| Crystal | Symmetry | Case | experimental value | Functional | Remark | Top optical phonon [cm-1] |
|---|---|---|---|---|---|---|
| PtPd₂Ga | P4/mmm | - | - | PET-MAD-S 1.6 (machine-learned potential) | without LO-TO splitting | 223 |
| ordered Al₀.₅In₀.₅O | I4mm | +1% uniaxial strain along [110] | - | DFT-PBEsol | without LO-TO splitting | 612 |
| ZrTaC | P2₁/m | - | - | DFT-PBEsol | without LO-TO splitting | 631 |
| CdIn₂S₄ | I4̄2m | +3% shear strain between [001] and [100] | unstrained CdIn2S4 (spinel, Fd-3m): highest zone-centre phonon 366 cm⁻¹ (300 K, A1g, Raman) | DFT-r2SCAN | without LO-TO splitting | 326 |
| Cs₂ZrBr₅I | I4mm | +1.6% biaxial strain in the (100) plane, other dimensions held | - | DFT-r2SCAN | without LO-TO splitting | 224 |
| Mg₂SnO₄ | Pbam | - | - | DFT-PBEsol | without LO-TO splitting | 678 |
| AgRuAu₂ | I4̄m2 | - | - | DFT-PBEsol | without LO-TO splitting | 194 |
| BaCa₂Br₆ | P3̄1m | +2.4% uniaxial strain along [0001], other dimensions held | - | PET-OMat-S (machine-learned potential) | without LO-TO splitting | 194 |
| YCoAl₅ | P4/mmm | +2% uniaxial strain along [100] | - | MACE-MPA-0 (machine-learned potential) | without LO-TO splitting | 370 |
| wolframite-type InVO₄ | P2/c | - | InVO4 (Cmcm): highest zone-centre phonon 918 cm⁻¹ (Raman) | DFT-r2SCAN | without LO-TO splitting | 827 |
| Hf4CN2 | I-4m2 | - | - | PET-MAD-S 1.6 (machine-learned potential) | without LO-TO splitting | 568 |
| BaZnGa₂Al | I4̄m2 | -2% uniaxial strain along [001] | - | DFT-r2SCAN | without LO-TO splitting | 258 |
| CaZrHf₂O₇ | C2 | - | - | DFT-HSE06 | without LO-TO splitting | 852 |
| TiMo₆ | R3̄m | - | - | DFT-PBEsol | without LO-TO splitting | 284 |
| H4GeNCl3 | R3 | at 1 GPa | - | HSE06+D3 | without LO-TO splitting | 3450 |
| Li₂NaInCl₆ | R3 | -0.8% biaxial strain in the (10-10) plane | - | DFT-PBEsol | without LO-TO splitting | 290 |
| CdHg₂SSe₂ | Cmc2₁ | - | - | Stillinger-Weber (force field) | without LO-TO splitting | 352 |
| Pd₃CuAg₂O₆ | P2/m | - | - | DFT-HSE06 | without LO-TO splitting | 627 |
| Cu6Ge2S | P-62m | - | - | DFT-PBEsol | without LO-TO splitting | 233 |
| Ti2Pt2Au2InAl | P-4m2 | on the lattice of Ti2Pt2Cu2InAl | - | MACE-MPA-0 (machine-learned potential) | without LO-TO splitting | 314 |
| MgRh₅ | R32 | at 6 GPa | - | DFT-r2SCAN | without LO-TO splitting | 342 |
| MgZr₂Ti | P4/mmm | - | - | EAM (force field) | without LO-TO splitting | 289 |
| Pt3CuAl2 | P3m1 | +1.2% biaxial strain in the (0001) plane | - | PET-MAD-S 1.6 (machine-learned potential) | without LO-TO splitting | 417 |
| Ga₅N₂As₃ | Imm2 | - | - | DFT-r2SCAN | without LO-TO splitting | 565 |